Computed values

Q: What does PBEsol give for monoclinic Sc6SeS5(010) surface (No. 12) (thickness t = 16.5 Å)?
A: The density of states within about 0.2 eV of the Fermi level is 0.455 states/eV per atom.

Task: estimate the HSE06 result for monoclinic cadmium cyanamide (No. 12).
Answer: volume 13.4 Å³/atom
Experiment gives CdCN2 (R-3m) a volume of 13.10 Å³/atom (diffraction).